Computed values

Calculations on a (1 0 0) slab of stishovite (silica) (8.4 Å thick) with HSE06@PBE yield a calculated minimum direct energy gap of 6.679 eV. In experiments on bulk SiO2 (P42/mnm), the optical gap is 8.75 eV (single crystal, 290 K, optical absorption threshold). Calculations on a (0001) slab of hexagonal diamond silicon [P6₃/mmc, No. 194] (H-passivated thin film, t = 15.8 Å) with HSE06@PBE yield a calculated minimum direct energy gap of 1.937 eV. When bulk Si (Fd-3m) is measured, the smallest direct gap is 3.37 eV (298 K). With rSCAN, we obtain for a (11-20) slab of trigonal SnGe₂SeTe₂ [P3m1, No. 156] (6.3 Å thick) a calculated minimum direct energy gap of 0.654 eV. With HSE, we obtain for a (11-20) slab of trigonal Al₂NP [P3m1, No. 156] (3.5 Å thick) a calculated minimum direct energy gap of 3.672 eV. With r2SCAN+D3(BJ), we obtain for a (11-20) slab of trigonal ordered Sc₀.₂₅In₀.₂₅Al₀.₅N [P3m1, No. 156] (8.3 Å thick) a calculated minimum direct energy gap of 1.725 eV. Calculations on a (11-20) slab of rhombohedral ordered Cd₀.₅Zn₀.₅Se [R3m, No. 160] (6.2 Å thick) with HSE06@PBE yield a calculated minimum direct energy gap of 2.556 eV. Experiment gives bulk Cd0.5Zn0.5Se (alloy, F-43m) a band gap of 2.1 eV (experimental value quoted from Adachi's 2009 compilation). With GGA-PBE, we obtain for a film, in (100) orientation, of barium hydride chloride (around 9 Å in thickness) a calculated minimum direct energy gap of 3.636 eV. Calculations on a (11-20) slab of trigonal In₃As₂Sb [P3m1, No. 156] (6.6 Å thick) with GGA-PBE yield a calculated minimum direct energy gap of 0.605 eV. With HSE06@PBE, we obtain for monoclinic ordered Mg₀.₅Zn₀.₅Cl₂ [C2/m, No. 12] a calculated minimum direct energy gap of 5.916 eV. With HSE06@PBE, we obtain for a 2D form of monoclinic Ga₆TeSe₅ [Cm, No. 8] (2 monolayers) a calculated minimum direct energy gap of 2.159 eV. With PBE+D3, we obtain for rhombohedral ordered MgS₀.₈Se₀.₂ [R3m, No. 160] a calculated minimum direct energy gap of 2.839 eV. Calculations on a 2D form of monoclinic ordered GeS₀.₂₅Se₀.₂₅Te₀.₅ [Pm, No. 6] (1-layer slab) with HSE06@PBE yield a calculated minimum direct energy gap of 1.150 eV. With DFT-LDA, we obtain for a (010) film of ZrSiN2F2 (about 7 Å thick (on the ordered crystal's own axes), with Cl for the outermost F) a calculated minimum direct energy gap of 2.785 eV. Calculations on hexagonal MoSeTe [P6₃mc, No. 186] with PBE+D3(BJ) yield a calculated minimum direct energy gap of 1.292 eV. With PBE0@PBE, we obtain for a (11-20) slab of wurtzite aluminum nitride (4.7 Å thick) a calculated minimum direct energy gap of 3.937 eV. Experimentally, bulk AlN (2H, P63mc) has a band gap of 6.2 eV (300 K). Calculations on a sheet of WSeTe [Pnma] (1 layer) with HSE06@PBE yield a calculated minimum direct energy gap of 1.834 eV. With HSE06@PBE, we obtain for a sheet of Si3C5 [Cm] (2 layers) a calculated minimum direct energy gap of 1.565 eV. Calculations on a (11-20) slab of rhombohedral ordered Ga₀.₅Al₀.₅N [R3m, No. 160] (4.7 Å thick) with GGA-PBE yield a calculated minimum direct energy gap of 1.488 eV. Calculations on a 2D form of 3R-molybdenum disulfide (2 monolayers) with HSE06@PBE yield a calculated minimum direct energy gap of 2.367 eV. With r²SCAN, we obtain for a (10-10) slab of rhombohedral aluminum sulfide [R-3c, No. 167] (3.5 Å thick) a calculated minimum direct energy gap of 3.503 eV. Measurements on bulk Al2S3 (P61) find a band gap of 4.1 eV. With HSE, we obtain for the (001) surface of rock-salt ScN [Fm-3m] (11.3 Å film) a calculated minimum direct energy gap of 0.999 eV. Measurements on bulk ScN (rock-salt, Fm-3m) find a smallest direct gap of 2.1 eV. With PBE+D3, we obtain for a (11-20) slab of pilsenite (Bi₄Te₃) (8.9 Å thick) (remark: doubtful: the gap is so narrow that the bands may be crossed or inverted) a calculated minimum direct energy gap of 0.325 eV. With r²SCAN, we obtain for a (0 1 0) slab of beta-silver telluride (6.6 Å thick) a calculated minimum direct energy gap of 0.682 eV. Calculations on a (0 1 0) slab of orthorhombic ordered Cd₀.₅Zn₀.₅S₀.₅Se₀.₅ [Pmc2₁, No. 26] (21.1 Å thick) with GGA-PBEsol yield a calculated minimum direct energy gap of 1.224 eV. Experimentally, Cd0.5Zn0.5S0.5Se0.5 (wurtzite, P63mc) has a band gap of 2.45 eV (film, 300 K, optical transmission).